crystal	symmetry	case	method	magnetization M [μ_B/atom]	expt.
CrTa4NbGe6	P2/m	-	PBEsol+SOC	0.23	-
V<sub>2</sub>Pt<sub>6</sub>B	No. 225	-	WC	0.55	-
FePt<sub>3</sub>	No. 123	-	GGA-PBEsol	0.00	Fe0.25Pt0.75 (alloy, Fm-3m): saturation moment per atom 0.94 μB (4.2 K, magnetization)
ordered MnSi<sub>0.5</sub>Ge<sub>0.5</sub>	No. 4	+0.8% biaxial strain in the (001) plane	r²SCAN	1.08	unstrained MnSi0.5Ge0.5 (alloy, B20 cubic chiral, P213): saturation moment per atom 0.5 μB (high-field magnetization)